TlHBr (space group Immm, orthorhombic)
functional: GAM
remark: without LO-TO splitting
highest zone-center phonon: 4371 cm-1

TiPt2S2Se4 (space group Cm, monoclinic)
functional: r2SCAN+D3(BJ)
remark: without LO-TO splitting
highest zone-center phonon: 396 cm-1

LiO2 (space group P2_1/c, monoclinic)
functional: PBEsol
remark: without LO-TO splitting
highest zone-center phonon: 1224 cm-1

ZrTe2 (space group R-3m, rhombohedral)
functional: r2SCAN+D3(BJ)
remark: without LO-TO splitting
highest zone-center phonon: 224 cm-1

Ga3BN2P2 (space group P-4m2, tetragonal)
functional: BEEF-vdW
remark: without LO-TO splitting
highest zone-center phonon: 697 cm-1

Pb2MgSe2Te (space group Immm, orthorhombic)
functional: SevenNet-0 (machine-learned potential)
remark: without LO-TO splitting
highest zone-center phonon: 177 cm-1

Mo2Si (space group I4/mcm, tetragonal), [100]–[001] shear strain: +1.8%
functional: PET-OMAD-S (machine-learned potential)
remark: without LO-TO splitting
highest zone-center phonon: 478 cm-1

γ-InSe, [1-100]–[0001] shear strain: +1.5%
functional: r2SCAN+D3(BJ)
remark: without LO-TO splitting
highest zone-center phonon: 228 cm-1
expt.: unstrained InSe (γ (3R), R3m): highest zone-centre phonon 225 cm⁻¹ (single crystal, A1 nonpolar mode, Raman scattering)

CsSrIrH6 (space group F-43m, cubic), lattice fixed to that of CsBaIrH6
functional: r2SCAN
remark: without LO-TO splitting
highest zone-center phonon: 1995 cm-1

MnAl (space group Pm-3m, cubic), (110) in-plane biaxial strain of +0.8%
functional: optPBE-vdW
remark: without LO-TO splitting
highest zone-center phonon: 331 cm-1

Hf2Zr2O (space group P4/mmm)
functional: BEEF-vdW
remark: without LO-TO splitting
highest zone-center phonon: 444 cm-1

AlScN2 (space group P-4m2, tetragonal)
functional: PBEsol
remark: without LO-TO splitting
highest zone-center phonon: 654 cm-1

zinc-blende InSb (space group F-43m), +1.2% uniaxial strain along [110]
functional: LDA
remark: without LO-TO splitting
highest zone-center phonon: 178 cm-1
expt.: unstrained InSb (F-43m): highest zone-centre phonon 184.8 cm⁻¹

LiYS2 (space group P-3m1, trigonal)
functional: SevenNet-0 (machine-learned potential)
remark: without LO-TO splitting
highest zone-center phonon: 327 cm-1

hexagonal Gd2O3 (space group P-3m1, trigonal), (10-10) in-plane biaxial strain of -3.6%
functional: HISS
remark: without LO-TO splitting
highest zone-center phonon: 517 cm-1
expt.: unstrained Gd2O3 (Ia-3): highest zone-centre phonon 569 cm⁻¹ (powder, Raman)

CaPdAuZn (space group R3m, rhombohedral)
functional: PBEsol
remark: without LO-TO splitting
highest zone-center phonon: 208 cm-1